DFT results

[QSGW with the vertex] tetragonal silver aluminium telluride in I-42d, no. 122, after r2SCAN+rVV10 structural relaxation: calculated bandgap energy = 2.45 eV [measured: band gap = 2.2 eV (chalcopyrite)]
[BLYP] K2ReH9 in P-62m: calculated bandgap energy = 5.19 eV
[B3LYP] Bi2O2Se in I4/mmm: calculated bandgap energy = 1.37 eV
[an optimally tuned hybrid with spin-orbit coupling] B1 rubidium chloride, after r2SCAN+rVV10 structural relaxation: calculated bandgap energy = 8.88 eV [measured: band gap = 8.3 eV]
[HSEsol] CsSbSe2 in P21/c: calculated bandgap energy = 1.93 eV
[vdW-DF-cx] monoclinic tantalum(III) chloride in C2/m, no. 12: calculated bandgap energy = 0.24 eV
[RPBE] orthorhombic Eu₃In₂P₄ in Pnnm, no. 58: calculated bandgap energy = 0.00 eV [measured: band gap = 0.5 eV (approximate, from ln rho = Eg/2kT fit over 130-300 K, resistivity vs temperature)]
[LAK] filled skutterudite CeRu₄P₁₂, based on the r2SCAN crystal structure: calculated bandgap energy = 0.41 eV [measured: band gap = 0.09 eV (filled skutterudite, resistivity)]
[B3LYP] monoclinic copper germanium sulphide: calculated bandgap energy = 1.39 eV [measured: band gap = 1.59 eV (exciton photoluminescence)]
[PBE0] orthorhombic elemental iodine, after r2SCAN+rVV10 structural relaxation: calculated bandgap energy = 2.30 eV [measured: band gap = 1.3 eV]
[LAK] tetragonal KAg₂PS₄ in I-42m, no. 121: calculated bandgap energy = 1.88 eV [measured: optical gap = 2.92 eV (at an unstated temperature, from a Tauc plot)]
[HSEsol] 1T-PtS2 in P-3m1: calculated bandgap energy = 1.78 eV [measured: band gap = 0.95 eV (layer-type structure)]
[MS2] triclinic Pb₂V₂O₅(SeO₃)₂ in P-1, no. 2: calculated bandgap energy = 2.60 eV [measured: Pb2V2O5(SeO3)2 (triclinic): band gap = 2.39 eV]
[optB88-vdW] orthorhombic potassium cyanide in Pmmn, no. 59: calculated bandgap energy = 5.10 eV
[AM05] NiCr2O4 in Fd-3m: calculated bandgap energy = 0.00 eV [measured: optical gap = 1.8 eV (spinel, ceramic, 298 K, direct-transition plot, UV-Vis absorption)]
[HISS] M'-type yttrium orthotantalate, based on the r2SCAN crystal structure: calculated bandgap energy = 6.53 eV [measured: optical gap = 5.1 eV (at an unstated temperature, from absorption and luminescence, on a powder)]
[G₀W₀@r2SCAN] orthorhombic Na₂ZnSn₂S₆ in Fdd2, no. 43, after r2SCAN+rVV10 structural relaxation: calculated bandgap energy = 3.43 eV [measured: band gap = 2.71 eV (orthorhombic)]
[rev-vdW-DF2] stannite CZGSe in I-42m, no. 121: calculated bandgap energy = 0.00 eV [measured: Cu2ZnGeSe4 (phase not stated): band gap = 1.6 eV (direct)]
[rVV10] matlockite-type lead bromofluoride: calculated bandgap energy = 2.44 eV
[CAM-B3LYP] spinel Mn ferrite, lattice parameters and atomic positions from r2SCAN+U: calculated bandgap energy = 4.43 eV [measured: MnFe2O4 (Fd-3m): band gap = 1.5 eV (nanostructure, 6 nm, diffuse reflectance)]
[r2SCAN0] rock-salt calcium monotelluride: calculated bandgap energy = 3.26 eV [measured: optical gap = 4.1 eV]
[r2SCAN+DMFT at 600 K, paramagnetic] monoclinic lanthanum dititanate in P2₁, no. 4, based on the r2SCAN crystal structure: calculated bandgap energy = 4.70 eV [measured: optical gap = 4.0 eV]
[HSE06+D3] Na3WO4Cl in P4/nmm: calculated bandgap energy = 6.36 eV
[vdW-DF-cx] Tl2SnS3 in C2/m: calculated bandgap energy = 0.67 eV [measured: band gap = 1.44 eV (monoclinic)]